Simulation summary

compound; symmetry; system; method; remark; volume [Å³ per atom]; experiment
rhombohedral Sc₄YAl₂N₇; R3m; -; PET-OMat-S+D3(BJ) (machine-learned potential); -; 10.8; -
rhombohedral ordered Ta₀.₄Nb₀.₆C; R3̄m; -; DFT (LDA); -; 10.8; -
chalcopyrite MgSiAs₂; -; -; DFT-PBEsol; -; 23.4; -
tetragonal Tl₂Ge₂Cl₃Br₃; P4̄m2; under 1 GPa pressure; PET-OMat-S (machine-learned potential); -; 30.6; -
hexagonal HfWN₂; P6̄m2; +2% equibiaxial strain in (101̄0); DFT (LDA); -; 10.9; -
rhombohedral RhF₃; R3̄c; -; RPBE; -; 12.8; volume = 11.64 Å³/atom (diffraction)
Ruddlesden–Popper Sr3Ti2O7; I4/mmm; -; DFT-PBE; -; 13.2; volume = 12.92 Å³/atom (diffraction)
orthorhombic PHF₂; P2₁2₁2₁; under 1.5 GPa pressure; DFT (LDA); -; 10.2; -
tetragonal CsO2; I4/mmm; +2% biaxial strain in the (001) plane; AM05; -; 24.3; unstrained CsO2 (I4/mmm): volume = 24.55 Å³/atom (diffraction)
CdSnO3; Pnma; -; PET-OMat-S+D3(BJ) (machine-learned potential); -; 12.4; -
tetragonal MoCu₂Al; P4/mmm; -; MACE-MPA-0 (machine-learned potential); -; 13.3; -
monoclinic NaAg₃Fe₄F₁₂; Pm; -; PBE+U; -; 13.4; -
B2NP; P-6m2; at 6 GPa; SevenNet-l3i5+D3(BJ) (machine-learned potential); -; 10.7; -
cubic ordered Mg₀.₂₅Zn₀.₇₅O; Pm3̄m; -; SevenNet-l3i5 (machine-learned potential); -; 10.1; -
AgInBi; Imm2; -2% uniaxial strain along [010]; DFT-PBEsol; -; 23.9; -
orthorhombic MgTiGeO₅; Amm2; +2.4% equibiaxial strain in (010); rigid-ion Morse (force field); -; 11.5; -
tetragonal NbRuCoAl; P4mm; under uniaxial strain of +2% in the [001] direction; DFT-r2SCAN; -; 13.9; -
monoclinic ordered Si₀.₅Ge₀.₁₂₅Sn₀.₃₇₅; Cm; -4.5% equibiaxial strain in (001); DFT-PBEsol; -; 24.0; -
TaNbSb2O10; Pm; +1.2% biaxial strain in the (001) plane; DFT-PBEsol; -; 13.9; -
tetragonal RuCo₄Si₁₀; I4/mmm; +1% equibiaxial strain in (001); DFT-PBE; -; 13.3; -
tetragonal Ag₂Li₃F₅; I4/mmm; under 6 GPa pressure; PET-MAD-S 1.6 (machine-learned potential); doubtful: it relaxed to a cell whose proportions differ from the given one's by over 8%; 10.0; -
Ta3Al3C5; P63/mmc; -; SevenNet-l3i5 (machine-learned potential); -; 11.3; -
orthorhombic ordered In₀.₇₅Al₀.₂₅As; Pmm2; -; PET-OMAD-S+D3(BJ) (machine-learned potential); -; 26.0; -
CoZnO2; P3m1; -; DFT-PBEsol; -; 11.5; -
tetragonal LuPtBi; P4₂/mmc; -; DFT-PBEsol; -; 24.7; -
rhombohedral ordered Ga₀.₅In₀.₅N; R3̄m; -; PET-OMat-S (machine-learned potential); -; 11.4; -
tetragonal Ta₂W₂Mo; I4mm; +1% equibiaxial strain in (001); EAM (force field); -; 16.7; -
monoclinic NbWV₂O₈; P2/m; -; PET-OMat-S (machine-learned potential); doubtful: it relaxed to a cell whose proportions differ from the given one's by over 8%; 11.5; -
wurtzite LiCl; -; -; SevenNet-l3i5 (machine-learned potential); -; 21.2; LiCl (Fm-3m): volume = 17.00 Å³/atom (diffraction)
orthorhombic CaZn₃O₄; Pmm2; -; DFT-r2SCAN; -; 13.0; -
orthorhombic ordered Si₀.₅Ge₀.₅; Pmma; -2.4% equibiaxial strain in (100); r2SCAN+rVV10; -; 20.5; -
CdZnSe2; Pmc21; -; Stillinger-Weber (force field); -; 25.1; -